First-principles data

When ZnTe in F-43m (-1% biaxial strain in the (110) plane) is calculated with HSE, the calculated E_gap is 2.28 eV. Experiment gives unstrained ZnTe (F-43m) a band gap of 2.26 eV (298 K).

We ran GGA-PBEsol on LaRh2Si2 in I4/mmm, #139 and found that its calculated E_gap is 0.00 eV.

We ran GGA-PBEsol on AlSb in F-43m (at 2 GPa) and found that its calculated E_gap is 1.07 eV. In experiments on AlSb (F-43m) at ambient pressure, the band gap is 1.58 eV (indirect).

When rutile SnO2 in P42/mnm is calculated with GW (G0W0 from PBE), the calculated E_gap is 2.41 eV. In experiments on SnO2 (P42/mnm), the band gap is 3.7 eV (rutile).

We ran r²SCAN on Ti3VCN3 in P4mm, #99 and found that its calculated E_gap is 0.00 eV.

When marcasite FeS2 in Pnnm is calculated with PBE0, the calculated E_gap is 2.79 eV.

When stishovite (SiO2) (under uniaxial strain of +1% in the [110] direction) is calculated with GW (G0W0 from PBE), the calculated E_gap is 8.13 eV. In the lab, unstrained SiO2 (P42/mnm) shows an optical gap of 8.75 eV (single crystal, 290 K, optical absorption threshold).

When ordered GaP0.25As0.75 in P-43m, #215 is calculated with HSE, the calculated E_gap is 1.71 eV. In the lab, GaP0.25As0.75 (alloy, F-43m) shows a band gap of 1.72 eV (film, photoluminescence).

We ran GGA-PBEsol on rock-salt RbH in Fm-3m and found that its calculated E_gap is 2.69 eV. As measured, it has an optical gap of 4.91 eV (at an unstated temperature, by optical transmission).

When Sc4Cu3Au in Im-3m, #229 is calculated with r²SCAN, the calculated E_gap is 0.00 eV.

We ran GGA-PBEsol on TiCd in P4/nmm, #129 (ε_biax = +2% in the (001) plane) and found that its calculated E_gap is 0.00 eV.

When ordered Zn0.5Hg0.5Te in P-4m2, #115 is calculated with PBEsol+D3(BJ) (remark: doubtful: the gap is so narrow that the bands may be crossed or inverted), the calculated E_gap is 0.10 eV.

We ran GLLB-SC on Sr2ZnN2 in I4/mmm, #139 (at p = 20 GPa) and found that its calculated E_gap is 1.69 eV.

When zinc-blende GaAs in F-43m (at 2 GPa) is calculated with HSE06@PBE, the calculated E_gap is 1.50 eV. Measurements on GaAs (zincblende, F-43m) at ambient pressure find a band gap of 1.43 eV.

We ran GGA-PBEsol on rocksalt CaSe (ε_biax = -1.2% in the (001) plane) and found that its calculated E_gap is 1.81 eV. In experiments on unstrained CaSe (Fm-3m), the band gap is 3.85 eV.

When Li3Au in Fm-3m, #225 is calculated with GGA-PBE, the calculated E_gap is 0.00 eV.

When GaBP2 in P-4m2, #115 (+3% (001) biaxial strain, out-of-plane dimension fixed) is calculated with DFT-LDA, the calculated E_gap is 0.54 eV.

We ran r2SCAN+D3(BJ) on cubic perovskite RbMgF3 in Pm-3m and found that its calculated E_gap is 8.40 eV.

We ran GGA-PBEsol on TaAl2 in P6/mmm, #191 and found that its calculated E_gap is 0.00 eV.

When SrAl2Ge2 in P-3m1, #164 is calculated with GGA-PBE, the calculated E_gap is 0.00 eV.

We ran DFT-LDA on HgZnSSe in P3m1, #156 and found that its calculated E_gap is 0.00 eV.

When RbLaO2 in R-3m (at 2.5 GPa) is calculated with AM05, the calculated E_gap is 3.39 eV.

We ran HSE on SrZnSbF in P4/nmm and found that its calculated E_gap is 0.64 eV.

When GaBAs2 in P-4m2 is calculated with HSE, the calculated E_gap is 1.05 eV.

When purple plague (AuAl2) in Fm-3m, #225 (+1.6% (110) biaxial strain, out-of-plane dimension fixed) is calculated with WC, the calculated E_gap is 0.00 eV. In the lab, unstrained AuAl2 (Fm-3m) shows a band gap of 0 eV (a metal, no gap).

When TaWMoRu in F-43m, #216 is calculated with GGA-PBEsol, the calculated E_gap is 0.00 eV.

When KZnSb in P63/mmc, #194 is calculated with TASK, the calculated E_gap is 1.59 eV.

We ran GGA-PBE on ordered Zr0.75Ti0.25C in Pm-3m, #221 and found that its calculated E_gap is 0.00 eV.

When AlBP2 in P-4m2, #115 is calculated with WC, the calculated E_gap is 0.53 eV.

When cubic ZnSe is calculated with GW (G0W0 from PBE), the calculated E_gap is 2.39 eV. When it is measured, the band gap is 2.58 eV (298 K).

When TiSi2C3 in I-4m2 (+1% biaxial strain in the (001) plane, other dimensions held) is calculated with GGA-PBEsol, the calculated E_gap is 0.78 eV.

When B3N2As in I-4m2, #119 (under uniaxial strain of -2% in the [100] direction) is calculated with GGA-PBE, the calculated E_gap is 0.32 eV.